When SrIn2Se4 (space group Fddd) is calculated with r²SCAN+rVV10, the net magnetic moment μ is 0.00 Bohr magnetons per atom.

When SiTe (space group P-3m1) is calculated with optB86b-vdW, the enthalpy of formation is 0.06 eV/atom.

When CuGa3As2Te2 (space group P-4m2) is calculated with r2SCAN, the largest principal value of the lattice thermal conductivity tensor at 300 K calculated with the r²SCAN functional is 15.29 W/m-K.

When Ti2VIn (space group Cmcm) is calculated with r2SCAN, the volume per atom is 17.6 Å³/atom.

We ran r²SCAN+rVV10 on Ba3Cd2Bi2Sb2 (space group C2/m) and found that its volume per atom is 35.6 Å³/atom.

We ran r²SCAN, with HSE06's ε∞ on K3MnO3 (space group P21/c) and found that its total (electronic + ionic) dielectric constant is 7.5.

Experimentally, GdAl2 (Fd-3m) has a bulk modulus of 80 GPa. We ran r2SCAN on MgCu2-type GdAl2 and found that its bulk modulus K is 82 GPa.

We ran HSE06 on Li2Ta4O11 (space group R-3c) and found that its ε∞ is 4.34, its lowest Γ-point optical vibrational wavenumber is 62 cm^-1 and its highest Γ-point phonon frequency including LO–TO splitting is 928 cm^-1.

When Zr2PtAl3 (space group P63/mmc) is calculated with r2SCAN, the volume per atom is 17.2 Å³/atom.

We ran r²SCAN+D4 on SiSb (space group C2/m) and found that its theoretical VBM–CBM gap is 0.76 eV.

We ran r2SCAN on La5IrS4 (space group I4/mmm) and found that its theoretical VBM–CBM gap is 0.00 eV.

When HfFeSi (space group Pnma) is calculated with r2SCAN, the net magnetic moment μ is 0.67 Bohr magnetons per atom.